Computed values

derived from HSE06, and from the study of a defect (r2SCAN, against HSE06's band edges, with one trapped carrier's self-interaction removed), and from the study of a defect (r2SCAN, against HSE06's band edges) gives interstitial H in Mg2Sc2O5 (Pbam) a defect formation energy of hydrogen in the +1 charge state at the hydrogen donor transition level of 1.56 eV.

an optimally tuned hybrid (PBE-based) predicts that W3TeS5 (C2/m) has a tuned fraction of short-range exact exchange of 8.4 % and a spatial spread of the Wannier orbital on which the hybrid functional is tuned of 4.29 Å².

HSE06 predicts that Sc4Se5S (F222) has a theoretical smallest valence-to-conduction band separation at the same k-point of 1.46 eV.

r2SCAN, without spin-orbit coupling, over all directions predicts that Mg2C3 (C2/m) has an electron band mass of 0.36 m_e.

In the lab, YSe (Fm-3m) shows a volume of 23.76 Å³/atom (diffraction). r2SCAN predicts that YSe (R3m) has a cell volume per atom of 24 Å³ per atom.

r2SCAN predicts that defect chalcopyrite ZnAl2Te4 has an incompressibility of 35 GPa.

r2SCAN+rVV10 predicts that La2In5Te2 (I4/mmm) has a ΔHf of -0.8 eV atom⁻¹.

r2SCAN predicts that Sc4Hf4C6Bi (P2/m) has a ΔHf of -0.9 eV atom⁻¹.

r2SCAN gives half-Heusler ScAuSn an elastic shear modulus of 51 GPa and a Young's modulus E of 131 GPa.

r2SCAN+rVV10 gives K2WO(O2)F4 (Cmc21) a cell volume per atom of 15 Å³ per atom.

HSE06 predicts that Cu3Ga3Si5P8S4 (P1) has a valence-band Nv*K* at the HSE06 level of 3.7, a mh* in the lightest direction (HSE06) of 0.54 m_e, a HSE06 hole effective mass along the heaviest direction of 4.12 m_e, a smallest HSE06 direct gap between the top two valence bands near the band edge of 0.02 eV, an assured HSE06 complexity factor for holes of 3.1 and an assured DOS mass md* for holes from HSE06 of 1.80 m_e.

r2SCAN+rVV10 gives CsRbNa2TiO4 (Ima2) a net magnetization of 0.0 μ_B/atom.

r2SCAN+rVV10 predicts that WO2F2 (R3c) has a net magnetization of 0.0 μ_B/atom.

r2SCAN predicts that the ZnMoN2 (20-25) surface (P63mc) has a surface energy per unit area of 2.3 J/m2.

r2SCAN predicts that Y4Co7Ga (R-3m) has a cell volume per atom of 16 Å³ per atom.

r2SCAN predicts that BaRuO3 (R-3m) has a cell volume per atom of 14 Å³ per atom.

r2SCAN predicts that Ga3VO7 (R3m) has an optical dielectric constant calculated with r2SCAN of 3.88.

r2SCAN gives the Li2CaSiO4 (001) surface (I-42m) (differently terminated) (remark: may be polar) a surface energy per unit area of 2.2 J/m2.

r2SCAN predicts that Li2Sr3Mg2Al2N6 (Cm) has an incompressibility of 103 GPa.

r2SCAN+U predicts that the GeMoO4 (011) surface (P21/c) has an ionization potential (IP) of 5.6 eV.

DD-r2SCANH gives Li2CaMgAl2N4 (P-1) an excess of the smallest direct bandgap over the fundamental bandgap at the DD-r2SCANH level of 0.00 eV.

r2SCAN gives the Sr2ZrSnSi2O10 (100) surface (P21/c) a semilocal EA of 1.90 eV and an ionisation energy I at the semilocal level of 6.76 eV.

r2SCAN predicts that Zr6Ni7Sn6 (C222) (remark: the magnetic order is undecided) has a net magnetization of 0.0 μ_B/atom.

r2SCAN predicts that the (010) surface of GaSiAs (Pmn21) (another cut) has a surface energy per unit area of 0.7 J/m2.

r2SCAN+U gives Li3Mn2Al3O8 (R-3m) an elastic shear modulus of 90 GPa and a Young's modulus E of 227 GPa.

r2SCAN gives Ba7Si21N32 (Pm) a mass density of 4.42 g/cm3, an energy relative to competing phases of 43 meV atom⁻¹ and a cohesive energy of 5.74 eV atom⁻¹.

r2SCAN+rVV10 predicts that a neutral S vacancy in CdSc2SeS3 (R-3m) (S-rich) has an E_f of 3.5 eV.

the study of a defect (r2SCAN+rVV10, against HSE06's band edges) predicts that H at an interstitial site in In4Al4SbAs7 (P2) has a ΔEf of the defect at midgap under optimal growth conditions for its formation of 1.79 eV.

r2SCAN predicts that a neutral N monovacancy in BaHfN2 (P4/nmm) (nitrogen-rich environment) has an E_f of 3.6 eV.

When TiO (Fm-3m) is measured, the volume is 9.11 Å³/atom (diffraction). r2SCAN predicts that ε-TiO has a cell volume per atom of 10 Å³ per atom.

r2SCAN predicts that Tm4RhIn (F-43m) (remark: 4f moments left out) has a net magnetization of 0.0 μ_B/atom.

r2SCAN gives KTa7V2C9 (P4/mmm) a net magnetization of 0.0 μ_B/atom.